Simulation summary

Task: estimate the r2SCAN+rVV10 result for Nb2TaMoP4 (P-6m2, no. 187).
Answer: N(E) within ~0.4 eV of EF 0.315 states/eV per atom

Task: estimate the DFT-LDA result for PbSi3C3Sn (P3m1) (-3% uniaxial strain along [11-20]) (remark: doubtful: the cells may differ in a second way, such as a distortion that only some of them made, so their differences needn't come from the stated change).
Answer: N(E) within ~0.4 eV of EF 0.195 states/eV per atom

Task: estimate the DFT-LDA result for InVTe4 (P-6m2, no. 187) (ferromagnetic (0001) sheets with alternating magnetization).
Answer: N(E) within ~0.4 eV of EF 0.726 states/eV per atom and maximum local spin moment 1.068 Bohr magnetons

Task: estimate the PW91 result for TiCo4Al8 (I4/mmm).
Answer: N(E) within ~0.4 eV of EF 0.698 states/eV per atom

Q: What does RPBE give for delta-LiV2O5?
A: The N(E) within ~0.4 eV of EF is 0.254 states/eV per atom.

Task: estimate the DFT-LDA result for FeCr2S4 (Fd-3m, no. 227).
Answer: N(E) within ~0.4 eV of EF 0.654 states/eV per atom, electron spin polarization in an energy window around EF 67.54 % and maximum local spin moment 2.578 Bohr magnetons
When it is measured, the ordered moment is 4.2 μB (powder, for Fe, neutron diffraction).

Q: What does DFT (PBE) give for TaW2MoSe8 (P3m1, no. 156)?
A: The N(E) within ~0.4 eV of EF is 0.201 states/eV per atom.

Task: estimate the DFT (PBEsol) result for Ta3Nb5N8 (P3m1, no. 156) (uniaxial [0001] strain of +1.5%, laterally clamped).
Answer: N(E) within ~0.4 eV of EF 0.098 states/eV per atom, E_strained − E_unstrained 5.823 meV per atom and uniaxial stress σ (positive in tension) 11.89 GPa

Task: estimate the vdW-DF-cx result for cubic PdSe2 (+3% biaxial strain parallel to (010), zero out-of-plane strain).
Answer: N(E) within ~0.4 eV of EF 0.591 states/eV per atom

Q: What does DFT (PBE) give for In3Na5O4 (Pmm2, no. 25) (uniaxial [010] strain of +1%, laterally clamped) (remark: doubtful)?
A: The N(E) within ~0.4 eV of EF is 0.128 states/eV per atom.

Task: estimate the DFT (PBE) result for MnFe2Si (R-3m, no. 166) (+1.5% biaxial strain parallel to (11-20), zero out-of-plane strain) (remark: doubtful).
Answer: N(E) within ~0.4 eV of EF 0.755 states/eV per atom, maximum local spin moment 2.605 Bohr magnetons, E_strained − E_unstrained 7.871 meV per atom and mean in-plane stress (negative in compression) 7.543 GPa

Q: What does DFT (PBEsol) give for La2Ru3Fe3Si4 (P2/m, no. 10)?
A: The N(E) within ~0.4 eV of EF is 0.853 states/eV per atom, the electron spin polarization in an energy window around EF is -41.79 % and the maximum local spin moment is 1.381 Bohr magnetons.

Task: estimate the DFT (PBEsol) result for HfTa3Si4 (Pmma, no. 51).
Answer: N(E) within ~0.4 eV of EF 0.400 states/eV per atom

Task: estimate the DFT-LDA result for NbW3Se8 (Pmm2, no. 25).
Answer: N(E) within ~0.4 eV of EF 0.296 states/eV per atom

Q: What does DFT (PBEsol) give for Fe9CoPd2 (P4/mmm, no. 123) (ε_biax = +1.5% in the (001) plane)?
A: The N(E) within ~0.4 eV of EF is 0.860 states/eV per atom, the electron spin polarization in an energy window around EF is -47.38 %, the maximum local spin moment is 2.812 Bohr magnetons, the E_strained − E_unstrained is 1.981 meV per atom and the mean in-plane stress (negative in compression) is 1.733 GPa.

Task: estimate the DFT (r2SCAN) result for Ga3Al3N4As2 (Pmm2, no. 25).
Answer: N(E) within ~0.4 eV of EF 0.096 states/eV per atom